Calculated properties

## Sr3CuFe2O6 (P4/mmm), +0.75% uniaxial strain along [100]
DFT (PBE) results
volume: 13.8 Å³/atom

## Al2PSb (R3m)
SevenNet-l3i5+D3(BJ) (machine-learned potential) results
volume: 24.3 Å³/atom

## TiNiSi (F-43m, #216)
SevenNet-0+D3(BJ) (machine-learned potential) results
volume: 14.0 Å³/atom
experiment: TiNiSi (Pnma): volume = 13.19 Å³/atom (diffraction)

## GeSn2N4 (I-42d, #122)
DFT (PBE) results
volume: 13.9 Å³/atom

## Pb8SeTe7 (C2/m, #12), ε_[010] = -1.6%, uniaxial
GFN1-xTB (tight binding) results
volume: 29.4 Å³/atom

## HfZrSi2O8 (I-4m2, #119), -3% isotropic strain within the (110) plane
DFT (PBEsol) results
volume: 10.5 Å³/atom

## LaIr3B2 (P6/mmm, #191)
r2SCAN meta-GGA results
remark: doubtful
volume: 13.9 Å³/atom
experiment: volume = 13.82 Å³/atom (diffraction)

## SiC (P-6m2)
DFT (PBEsol) results
volume: 9.0 Å³/atom
experiment: SiC (24-layer polytype, R3m): volume = 10.37 Å³/atom (diffraction)